La5Si3 (I4/mcm): calculated and measured properties

Lattice constant c. Calculations give 14.02 Å with SCAN, 14.04 Å with r2SCAN, 14.02 Å with HSE06, 13.91 Å with PBE, 14.03 Å with rVV10, 13.94 Å with PBE0, 13.71 Å with rev-vdW-DF2, 14.47 Å with vdW-DF2, 14.39 Å with LAK, 13.38 Å with LDA, 14.16 Å with RPBE, 13.48 Å with HSE06+D3, 13.93 Å with BEEF-vdW and 13.56 Å with PBEsol. Measurements give 14.04 Å (Cr5B3 type) and 14.107 Å (diffraction).

Band gap. Calculations give 0.00 eV with AM05, 0.00 eV with LDA, 0.00 eV with PBEsol, 0.00 eV with r²SCAN+D3(BJ), 0.00 eV with PBE and 0.00 eV with r2SCAN. Measurements give 0 eV (a metal, no gap).

Density. Calculations give 5.71 g/cm³ with r2SCAN, 6.062 g/cm³ with PBEsol and 5.79 g/cm³ with PBE. Experiment gives 5.828 g/cm³ (X-ray).